Formula, Space group, System, Theory, Remark, Result, observed
NiIrRuSi6, I4mm, -, SevenNet-0 (machine-learned potential), -, V/N 14.5 Å³ per atom, -
Ti2LaKO6, Amm2, +0.5% biaxial strain in the (001) plane, DFT (PBEsol), -, a-axis length 7.838 Å; b 5.520 Å; c lattice constant 5.475 Å; volumetric mass density 5.184 g cm⁻³; average nearest-neighbor distance ⟨d_NN⟩ 2.084 Å; minimum first-shell distance around La 2.632 Å, -
InCu, R-3m, -, DFT (PBE), -, volumetric mass density 7.955 g cm⁻³; average nearest-neighbor distance ⟨d_NN⟩ 2.796 Å; a-axis length 3.202 Å; c lattice constant 12.58 Å; shortest Cu nearest-neighbor distance 2.796 Å, -
Hg2ZnSSe2, Cm, -, MACE-MPA-0 (machine-learned potential), without LO-TO splitting, ω_max(Γ) 260 cm⁻¹, -
Ni2CoFe, Pmmm, -1% biaxial strain in the (001) plane, EAM (force field), -, total energy per atom referenced to zero strain 2.241 meV/atom; average in-plane stress (σ_xx + σ_yy)/2 (tensile > 0) -3.337 GPa, -
PbFI, -, "2D sheet, +0.75% biaxial strain in its plane", SevenNet-l3i5 (machine-learned potential), -, minimum optical phonon frequency ω_min at the Γ point (imaginary modes negative) 33.18 cm⁻¹, -
B3AlP3Sb, Amm2, -, DFT (PBEsol), -, N(E) within ~0.2 eV of E_F 0.167 states/eV per atom, -
SnSSe, P2/m, -, PBE+D3(BJ), -, minimum optical phonon frequency ω_min at the Γ point (imaginary modes negative) 63.73 cm⁻¹, -
Bi4Te2Se, R-3m, "+1.6% uniaxial strain along [1-100], other dimensions held", PBE+D3(BJ), without LO-TO splitting, ω_max(Γ) 138 cm⁻¹, -
TiSc3N4, Pm-3m, "+1.5% biaxial strain in the (110) plane, other dimensions held", DFT (PBE), -, N(E) within ~0.2 eV of E_F 0.176 states/eV per atom; total energy per atom referenced to zero strain 7.748 meV/atom; average in-plane stress (σ_xx + σ_yy)/2 (tensile > 0) 7.592 GPa, -
Zn2MgTe3, P3m1, -1.6% biaxial strain in the (11-20) plane, DFT (PBEsol), -, V/N 29.2 Å³ per atom, -
TiSO5, Pnma, "+1.6% biaxial strain in the (001) plane, other dimensions held", DFT (r2SCAN), doubtful, directionally averaged hole effective mass (harmonic mean) 1.696 m_0, -
Cu5Pt, C2/m, -, EAM (force field), without LO-TO splitting, ω_max(Γ) 280 cm⁻¹, -
InScO3, R3c, at 12 GPa, DFT (PBEsol), -, effective mass of electrons 0.40 m_0, -
tetragonal PbTiO3, P4mm, +0.5% biaxial strain in the (001) plane, DFT (PBEsol), -, directionally averaged hole effective mass (harmonic mean) 0.471 m_0; total energy per atom referenced to zero strain 0.377 meV/atom; average in-plane stress (σ_xx + σ_yy)/2 (tensile > 0) 0.766 GPa, -
Ni3B, Pnma, -, optB88-vdW, -, V/N 9.5 Å³ per atom, "volume = 9.48 Å³/atom (293 K, diffraction)"
Y2MoN2O2, P-6m2, -, DFT (PBEsol), doubtful, spin polarisation of the electronic states near the Fermi level -9.26 %, -
Ni3Co3Fe2, P-4m2, -3% biaxial strain in the (001) plane, MEAM (force field), -, total energy per atom referenced to zero strain 18.88 meV/atom; average in-plane stress (σ_xx + σ_yy)/2 (tensile > 0) -9.430 GPa, -
CuH4VO4, P-1, -, rVV10, doubtful, b 5.262 Å; c lattice constant 6.438 Å, -
CoMo, Pm-3m, -, DFT (LDA), doubtful: it includes the strain energy of another functional's geometry, structural energy difference relative to the P4/mmm form 171.6 meV/atom, -
Cu2NF, P-4m2, at 10 GPa, DFT (r2SCAN), -, N(E) within ~0.2 eV of E_F 0.296 states/eV per atom; average band velocity magnitude at E_F 3.742 10⁵ m/s, -
ordered Sn0.5Si0.5O2, R-3m, -, AM05, doubtful: it includes the strain energy of another functional's geometry, ΔH_f -1.79 eV per atom, -
NbZrHf2O8, P-4m2, -, DFT (PBEsol), -, volumetric mass density 8.621 g cm⁻³; average nearest-neighbor distance ⟨d_NN⟩ 2.057 Å; a-axis length 3.556 Å; c lattice constant 10.19 Å; mean distance between the niobium site and the 4 closest atoms 2.040 Å, -
ordered TiCl1.5I1.5, Amm2, +1% uniaxial strain along [100], PBE+D3(BJ), -, V/N 29.7 Å³ per atom, -